Simulation summary

According to mBEEF, PbCdSn4Se6 (space group P2/m) (at 6 GPa) has a mean atomic volume of 24.5 A^3/atom. According to PBEsol, MnFePtNi5 (space group P4/mmm, tetragonal) has a mean atomic volume of 11.4 A^3/atom. According to r2SCAN+D3(BJ), SnSeTe (space group Immm) (at 4.5 GPa) has a mean atomic volume of 30.3 A^3/atom. According to PBEsol+D3(BJ), Na3TeF (space group Pm-3m, cubic) (+1.5% biaxial strain in the (001) plane) has a mean atomic volume of 19.5 A^3/atom. According to MACE-MPA-0 (machine-learned potential), VNb3C2N2 (space group P3m1, trigonal) has a mean atomic volume of 10.8 A^3/atom. At the r²SCAN level, RbSiTe2 (space group I4/mcm) shows a mean atomic volume of 34.2 A^3/atom. At the Tersoff (force field) level, ZnO (-2.4% biaxial strain in the (10-10) plane) shows a mean atomic volume of 11.6 A^3/atom. Experiment gives unstrained ZnO (P63mc) a volume of 11.80 Å³/atom (diffraction). According to PET-MAD-S 1.6+D3(BJ) (machine-learned potential), Bi4SeSTe4 (space group C2/m) (C2/m order with 100% unlike pairs) has a mean atomic volume of 32.4 A^3/atom. At the EAM (force field) level, CoNi2Ag3Pt6 (space group Pm, monoclinic) shows a mean atomic volume of 14.2 A^3/atom. According to HSE06, Rb2TiBrCl5 (space group I4mm, tetragonal) (+1.5% uniaxial strain along [110]) has a mean atomic volume of 30.0 A^3/atom. At the r²SCAN level, Sr2ScInTe4 (space group P2/m, monoclinic) shows a mean atomic volume of 33.9 A^3/atom. At the r2SCAN+D3(BJ) level, LiSc2BiO6 (space group R3) (R3 order with 75% unlike pairs) shows a mean atomic volume of 11.8 A^3/atom. According to AM05, MoRu2 (space group C2/m, monoclinic) (+3% uniaxial strain along [100]) has a mean atomic volume of 14.2 A^3/atom. At the PBEsol level, BeMnS2 (space group I-42d, tetragonal) shows a mean atomic volume of 16.6 A^3/atom. According to r²SCAN, CuS (space group P3m1, trigonal) has a mean atomic volume of 17.3 A^3/atom. In experiments on CuS (P63/mmc), the volume is 17.01 Å³/atom (diffraction). According to PBEsol, CdHgS2 (space group Pna21, orthorhombic) (-1.5% biaxial strain in the (001) plane) has a mean atomic volume of 24.6 A^3/atom. According to PBEsol, TiNbO4 (space group C2/m, monoclinic) has a mean atomic volume of 12.6 A^3/atom. At the r²SCAN level, Na2Li4UO6 (space group P-3m1, trigonal) shows a mean atomic volume of 13.2 A^3/atom. According to r²SCAN, Ir3Te4 (space group R-3m) has a mean atomic volume of 23.9 A^3/atom. According to rMS-RPBEl, Y3Pd2Al7 (space group R-3m, rhombohedral) (+2% uniaxial strain along [0001]) has a mean atomic volume of 19.3 A^3/atom. According to PBEsol, alpha-ThSi2-type LaSi2 (space group I41/amd, tetragonal) has a mean atomic volume of 21.0 A^3/atom. At the LDA level, Hf6CoGa2 (space group P-62m, hexagonal) (at 8 GPa) shows a mean atomic volume of 17.2 A^3/atom. According to PET-OMat-S (machine-learned potential), NiPtBi2O8 (space group P2/m) has a mean atomic volume of 12.8 A^3/atom. At the PBEsol level, Cs3NaPd2H4 (space group Amm2) shows a mean atomic volume of 23.9 A^3/atom. At the HSE06 level, Dy2CuGa (space group P4/mmm, tetragonal) (remark: not the ground state) shows a mean atomic volume of 22.1 A^3/atom. At the PBEsol level, NaGaTe2 (space group I4/mcm, tetragonal) shows a mean atomic volume of 27.7 A^3/atom. According to PBEsol, Ca4TeSF4 (space group Cmmm) (+2.4% uniaxial strain along [010]) has a mean atomic volume of 18.0 A^3/atom. According to PBEsol, CsUCuSe3 (space group Cmcm) (+1.5% biaxial strain in the (100) plane) has a mean atomic volume of 28.6 A^3/atom. In experiments on unstrained CsUCuSe3 (Cmcm), the volume is 29.22 Å³/atom (153 K, diffraction). According to PBEsol, CuInSe2 (space group Ima2, orthorhombic) (Ima2 order) has a mean atomic volume of 24.0 A^3/atom. Experiment gives CuInSe2 (I-42d) a volume of 24.26 Å³/atom (diffraction). According to r²SCAN, HfZr2In (space group P4/mmm, tetragonal) has a mean atomic volume of 22.0 A^3/atom. At the r2SCAN+rVV10 level, GaBNP (space group C2/m, monoclinic) shows a mean atomic volume of 13.7 A^3/atom. According to PET-OMAD-S (machine-learned potential), TlCuSe (space group P63/mmc, hexagonal) has a mean atomic volume of 22.8 A^3/atom.